Computed values

With r2SCAN meta-GGA, we obtain for Cu2GeTe3 (space group Imm2) a lattice parameter along the a axis of 4.288 Å, a b of 12.65 Å, a c-axis lattice parameter of 5.932 Å, a crystal density of 6.014 g/cm³, a nearest-neighbor distance averaged over all atoms of 2.566 Å and a distance from germanium to the closest atom in its first coordination shell of 2.615 Å. Measurements on it find a = 4.212 Å (X-ray powder diffraction, on the paper's own axes). Measurements on Cu2GeTe3 (tetragonal) find a density of 5.95 g/cm³ (experimental, not X-ray).
Calculations on W2VSe4Te2 (space group P3m1) (-1% biaxial strain in the (0001) plane) with rVV10 yield a calculated band gap of 0.00 eV.
Calculations on KAgO2 (space group Pmmm) (-3% biaxial strain in the (001) plane) with DFT (PBEsol) yield a conduction-band effective mass of 0.68 mₑ.
Calculations on ZnAl2SnN4 (space group Pm) (Pm order with 62% unlike pairs) with PET-OMat-S (machine-learned potential) yield a configurational energy relative to the ordered Pm structure containing 46% unlike pairs of -1.929 meV per atom.
With MS1, we obtain for Hf2InGe (space group P4/mmm) an optical reflectance for 589 nm light of 65.29 %, a real part of the complex refractive index at 589 nm of 3.092, a 589 nm extinction coefficient of 4.346, a real part of the complex refractive index at 193 nm of 1.527 and a 193 nm extinction coefficient of 2.586.
Calculations on MgNi2B2 (space group I4/mmm) with DFT-LDA yield a V/N of 9.5 Å3/atom.
With HSE06 hybrid DFT, we obtain for YNbSe4 (space group I41/a) (at 6 GPa) a lattice parameter along the a axis of 6.411 Å, a c-axis lattice parameter of 14.04 Å, a crystal density of 5.729 g/cm³, a nearest-neighbor distance averaged over all atoms of 2.466 Å, a distance from niobium to the closest atom in its first coordination shell of 2.386 Å and a distance from Nb to its farthest first-shell neighbor of 2.386 Å.
Calculations on ZrAgGe (space group P4/nmm) with DFT (PBEsol) yield a V/N of 17.9 Å3/atom.
Calculations on Ca4TiN4 (space group P-1) (-2% uniaxial strain along [001]) with HSE06 hybrid DFT yield a calculated direct band gap of 2.655 eV.
Calculations on Tl2LiMnH6 (space group P-3m1) (at 4 GPa) with DFT (PBEsol) yield a V/N of 10.1 Å3/atom.
With DFT-LDA, we obtain for Bi4As2S3 (space group P-3m1) a calculated band gap of 0.42 eV.
Calculations on ErIrSi3 (space group I4mm) (-0.8% uniaxial strain along [001]) with PBEsol+SOC yield a calculated band gap of 0.00 eV.
Calculations on CoNiB2 (space group Amm2) with TM yield a V/N of 7.7 Å3/atom.
With HSE12, we obtain for Cs2NaLi2Br5 (space group P1) (+3% uniaxial strain along [100], other dimensions held) a calculated band gap of 5.74 eV.
Calculations on BaCaHf2O6 (space group P4/mmm) with SevenNet-0 (machine-learned potential) (remark: without LO-TO splitting) yield a top zone-centre optical mode of 804 cm^-1.
Calculations on Li5HCl4 (space group I4/mmm) with PET-MAD-S 1.6 (machine-learned potential) yield an elastic constant C44 of 25.12 GPa, a Voigt-Reuss-Hill Poisson ratio ν_VRH of 0.217, a longitudinal wave velocity of the polycrystalline aggregate of 5.766 km s⁻¹, a shear sound speed (polycrystalline) of 3.468 km s⁻¹ and an elastic Debye temperature θD of 456.1 K.
With rVV10, we obtain for YbZn (space group Pm-3m) (on the lattice of YbPt) a calculated band gap of 0.00 eV.
With HSE06 hybrid DFT, we obtain for NiInSn (space group F-43m) a calculated band gap of 0.00 eV.
With DFT (PBEsol), we obtain for chalcopyrite-type CuPN2 an absorption edge at α = 10 μm⁻¹ of 3.030 eV, an optical reflectance for 589 nm light of 23.18 %, a real part of the complex refractive index at 589 nm of 2.857, a 589 nm extinction coefficient of 0.014, a real part of the complex refractive index at 193 nm of 2.259 and a 193 nm extinction coefficient of 0.838.
Calculations on C10H16N4O4 (space group P21/c) (at 3 GPa) with GW (G0W0@PBEsol) yield a calculated band gap of 5.77 eV.
With MS-B86bl, we obtain for Ti5V2 (space group I4/mmm) a density of states N(E) averaged over approximately EF ± 0.2 eV of 1.647 states/eV per atom.
With vdW-DF2, we obtain for Sc2IrNi2Pt (space group C2/c) (+1.12% shear strain between [001] and [010]) a density of states N(E) averaged over approximately EF ± 0.4 eV of 0.862 states/eV per atom.
Calculations on ordered NiGe0.5Si0.5 (space group P21/m) with WC yield a calculated band gap of 0.00 eV.
With r2SCAN meta-GGA, we obtain for Pd6AuAg (space group P4/mmm) a bulk elastic modulus of 170 GPa.
Calculations on Hf3Zr5C4S2O2 (space group Pm) with r2SCAN meta-GGA yield a density of states N(E) averaged over approximately EF ± 0.4 eV of 0.266 states/eV per atom.
Calculations on CoNiAs (space group P4/nmm) with DFT (PBEsol) yield a calculated band gap of 0.00 eV.
With r2SCAN meta-GGA, we obtain for BaAl2HfO6 (space group I-42m) a lattice parameter along the a axis of 5.313 Å, a c-axis lattice parameter of 7.564 Å, a crystal density of 7.246 g/cm³ and a nearest-neighbor distance averaged over all atoms of 2.013 Å.
Calculations on InHgGaF6 (space group P312) with DFT (PBEsol) yield a V/N of 17.0 Å3/atom.
Calculations on AuCu7 (space group Fm-3m) with GFN1-xTB (tight binding) yield a bulk elastic modulus of 82 GPa.
With MGGAC, we obtain for Sr4Hf3O10 (space group I4/mmm) a directional harmonic mean hole mass ⟨1/mh*⟩⁻¹ of 1.395 mₑ.
Calculations on ordered GaTe0.375Se0.625 (space group P3m1) (+4.5% biaxial strain in the (0001) plane, other dimensions held) with r2SCAN+D3(BJ) yield a nearest-neighbor distance averaged over all atoms of 2.520 Å, a distance from tellurium to the closest atom in its first coordination shell of 2.661 Å and a distance from Te to its farthest first-shell neighbor of 2.664 Å.
With LC-ωPBE, we obtain for YLuTa2N4O2 (space group Fmm2) a calculated direct band gap of 6.610 eV and a median of the optical transition energies of 11.33 eV.